Calculations on the (11-20) surface plane of tin germanide SnGe (R-3m, #166) (6.4-Å-thick slab passivated with hydrogen) with PBE yield an electron affinity of 3.5 eV.
With EAM (force field), we obtain for TiAl2 (I41/amd) a volume of 17 Å³ per atom. Experimentally, TiAl2 (Cmmm) has a volume of 16.09 Å³/atom (diffraction).
With PBEsol, we obtain for the (100) surface plane of cobalt cadmium arsenide CoCdAs (P4/nmm, #129) (8.0 Å thick film) a work function of 4.4 eV.
Calculations on the (10-10) surface plane of zinc nickel telluride ZnNiTe2 (P-3m1, #164) (7.3 Å thick film) with PBE yield a work function of 4.7 eV.
With HSE06, we obtain for the point defect Bi_Hf (site 2 of 2) in Hf2O8SiSn (Pmmm, #47) (1/6 substitution) a calculated widest gap near the Fermi level of 2.227 eV and a calculated gap between filled and empty levels of 0.000 eV.
Calculations on the scandium indium nitride ScInN2 (P4/mmm, #123) with HSEsol yield a calculated smallest direct gap of 2.010 eV.
With SCAN, we obtain for C5GeSi6 (Pmm2, #25) a density of states within about 0.4 eV of the Fermi level of 0.074 states/eV per atom.
Calculations on the (100) surface of RuCoNiSi6 (Imm2) (5.7 Å film) with PBE yield a calculated band gap of 0.0 eV.
With r2SCANh, we obtain for Ag substituting for Cd in CdZn7S8 (P3m1) (1 in 4) a calculated gap between filled and empty levels of 0.000 eV.
Calculations on the indium aluminum arsenide InAlAs2 (Cm, #8) with HSE06@PBE yield a calculated band gap of 1.3 eV.
Calculations on AlB3P4 (C2/m, #12) with LDA yield a density of states within about 0.4 eV of the Fermi level of 0.095 states/eV per atom.
With PBE, we obtain for the point defect Sn_Nb in rock-salt columbium carbide (Fm-3m, #225) (12.5% Sn doping) a lattice constant a of 4.517 Å, a mean distance from the doped site to its 6 nearest neighbours of 2.279 Å and a change in volume per atom of 2.290 %.
With PBE, we obtain for F4GeSn (C2221, #20) a volume of 19 Å³ per atom.
With LDA, we obtain for the (0001) surface plane of Mn3Pt intermetallic (P63/mmc, #194) (7.9 Å thick film) (remark: doubtful) a surface energy of 3.1 J/m².
Calculations on the (110) surface plane of zirconium tantalum carbide ZrTaC2 (P4/mmm, #123) (4.6 Å thick film) with PBE yield a density of states within about 0.2 eV of the Fermi level of 0.309 states/eV per atom.
Calculations on the neutral point defect Zr_Hf in hafnium zirconium nitride HfZrN2 (P4/mmm, #123) (-0.8% biaxial strain in the (001) plane, 32-atom supercell) with SCAN yield a density of states within about 0.4 eV of the Fermi level of 0.286 states/eV per atom.
Calculations on the strontium calcium magnesium fluoride Sr2CaMgF8 (I4/mmm, #139) with PBEsol (remark: doubtful: it includes the strain energy of another functional's geometry) yield a formation energy of -3.8 eV per atom.
Calculations on CGe3Si2Sn2 (Cm, #8) with PBE yield a density of 4.917 g/cm³, a mean distance to the nearest neighbour of 2.293 Å, a lattice constant a of 14.82 Å, a lattice constant b of 3.878 Å, a lattice constant c of 6.953 Å and a β of the conventional cell of 117.8 °.
With r2SCAN, we obtain for the point defect Mn_Fe (next to 4 B, 3 Co and 8 Fe) in iron cobalt boride Fe3CoB2 (Fmm2, #42) (biaxial ε∥ = +1.6% on (010) ≡ {110}_tet, 8.33% Mn) a density of states within about 0.4 eV of the Fermi level of 0.559 states/eV per atom, a spin polarisation near the Fermi level of -36.55 %, a net spin moment of the cell of 31.82 μB and a largest spin moment on one atom of 2.452 μB.
Calculations on orthorhombic caesium lead bromide with PBEsol yield a calculated smallest direct gap of 2.853 eV.
Calculations on the (001) surface plane of face-centered cubic platinum (3.9 Å thick film) with r2SCAN yield a work function of 5.8 eV. Experiment gives Pt (Fm-3m) a work function of 5.3 eV (electrode metal).
With PBEsol, we obtain for B3GaPSb3 (R3m, #160) a volume of 18 Å³ per atom.
Calculations on the (11-20) surface of TiCuAl3 (P3m1) (6.2 Å film) with PBE yield a density of states within about 0.2 eV of the Fermi level of 0.782 states/eV per atom.
Calculations on the (110) surface of AlN (F-43m) (18.5 Å film) with PBE yield an ionization energy of 5.6 eV. In the lab, AlN (P63mc) shows an ionisation energy of 9.5 eV (air-exposed epitaxial film, unchanged after sputter and anneal, synchrotron ARUPS).